First-principles data

DFT (PBEsol) gives cubic perovskite KZnF₃ a length of lattice vector a of 4.047 angstrom, a density of 4.045 g/cc, a nearest-neighbor distance averaged over all atoms of 2.191 angstrom and an average nearest-neighbor distance around Zn (CN = 6) of 2.023 angstrom. In experiments on it, a = 4.056 Å and the density is 4.024 g/cm³ (cubic perovskite, 295 K, X-ray density).

r2SCAN meta-GGA gives Ni₂AlB₂ (nickel aluminum boride) (Cmmm) a length of lattice vector a of 2.957 angstrom, a b-axis lattice constant of 10.96 angstrom, a c lattice constant of 2.816 angstrom, a density of 6.038 g/cc, a nearest-neighbor distance averaged over all atoms of 2.013 angstrom and an average nearest-neighbor distance around Ni (CN = 6) of 2.166 angstrom.

DFT (PBEsol) predicts that TiRh₂Si (titanium rhodium silicide) (I4/mmm) has a length of lattice vector a of 3.912 angstrom, a c lattice constant of 7.015 angstrom, a density of 8.715 g/cc, a nearest-neighbor distance averaged over all atoms of 2.627 angstrom and an average nearest-neighbor distance around Rh (CN = 12) of 2.674 angstrom.

r2SCAN meta-GGA predicts that intermetallic MnCo (Cmcm) has a length of lattice vector a of 2.401 angstrom, a b-axis lattice constant of 17.60 angstrom, a c lattice constant of 3.843 angstrom, a density of 9.316 g/cc, a nearest-neighbor distance averaged over all atoms of 2.347 angstrom and an average nearest-neighbor distance around Co (CN = 11) of 2.403 angstrom.

r2SCAN meta-GGA predicts that SrAuAs (strontium gold arsenide) (P6₃/mmc) has a length of lattice vector a of 4.487 angstrom, a c lattice constant of 8.538 angstrom, a density of 8.019 g/cc, a nearest-neighbor distance averaged over all atoms of 2.846 angstrom and an average nearest-neighbor distance around Sr (CN = 12) of 3.357 angstrom.

r²SCAN+rVV10 predicts that Sn₂Ge₂SeSTe₂ (Pm) has a length of lattice vector a of 4.732 angstrom, a b-axis lattice constant of 4.061 angstrom, a c lattice constant of 11.32 angstrom, a density of 5.718 g/cc, a nearest-neighbor distance averaged over all atoms of 2.672 angstrom and an interaxial angle β in the conventional cell of 90.25 deg.

r²SCAN+D3(BJ) predicts that a sheet of InGaSe2 (two layers, turned 180°, Se over a hollow) has a length of lattice vector a of 3.879 angstrom, a nearest-neighbor distance averaged over all atoms of 2.556 angstrom, a z_max − z_min of the atomic positions of 13.38 angstrom and a center-to-center interlayer distance of 8.306 angstrom.

r2SCAN meta-GGA predicts that intermetallic Ta₃Zn (Pm3̄n) has a length of lattice vector a of 5.149 angstrom, a density of 14.80 g/cc, a nearest-neighbor distance averaged over all atoms of 2.651 angstrom and an average nearest-neighbor distance around Ta (CN = 14) of 2.992 angstrom.